DFT results

CuLaOTe(102) slab in P4/nmm
functional: the study of adsorption in HSE06+D4 (starting from r2SCAN's structures)
remark: at this coverage
adsorption energy of H by HSE06+D4: 0.81 eV

BiInO2 (bismuth indium oxide) in R-3m
functional: HSE06, intrinsic part, bands filled at 300 K
spin Hall conductivity in HSE06: 84 ħ/e S/cm
spin Hall conductivity in HSE06 with the spin along its own flow: 17 ħ/e S/cm

MgBeSn2P4 (magnesium beryllium tin phosphide) in I-4
functional: derived from a search for surface states (r2SCAN+rVV10)
remark: may differ on a face or cut of like energy
share of the crystal's semilocal gap that the face keeps: 62 %

Ag2ZnSiTe4 in I-4
functional: HSE06+D3
theoretical least direct gap: 1.73 eV
theoretical band gap with spin-orbit coupling: 1.52 eV
density: 5.98 g/cm³
energy above competing phases: 5 meV/atom

intermetallic DyNiRh in Imma
functional: r²SCAN
mean energy of a set of vacancies: 1.46 eV

monoclinic Cu2GeS3
functional: HSE
theoretical least direct gap: 1.35 eV
density: 4.39 g/cm³
energy above competing phases: -27 meV/atom
observed: band gap = 1.59 eV (exciton photoluminescence), density = 4.36 g/cm³

Ba4AgGa5Se12 (barium silver gallium selenide) in P-4
functional: HSE
net magnetic moment: 0.00 μB per atom

BSi3V5(11-20) slab in P63/mcm
functional: r²SCAN
work function: 4.68 eV

FeTh5Se4 in C2/m
functional: r²SCAN
formation energy: -1.39 eV per atom

rocksalt BrRb(110) slab
functional: r²SCAN
surface energy: 0.19 J/m²

CdMoO6Te in P-421m
functional: r2SCAN+rVV10
shear modulus: 26 GPa
Young's modulus: 70 GPa

Br2Er2O5Sr3(001) slab in I4/mmm, atoms: as cut
functional: r²SCAN
remark: 4f levels left out
semilocal ionisation energy: 6.34 eV
semilocal electron affinity: 2.27 eV

Ni2GaGe3 (nickel gallium germanide) in R3m
functional: r²SCAN
shear modulus: 45 GPa
Young's modulus: 120 GPa

Cu2Se2SnTe2Zn in Fmm2
functional: r2SCAN+rVV10
bulk modulus: 60 GPa

Ni8PSi2(100) slab in C2/m, ISPIN = 1
functional: r²SCAN
surface energy: 1.96 J/m²

intermetallic CaHf2Ir3 in P4/mmm
functional: r²SCAN
shear modulus: 57 GPa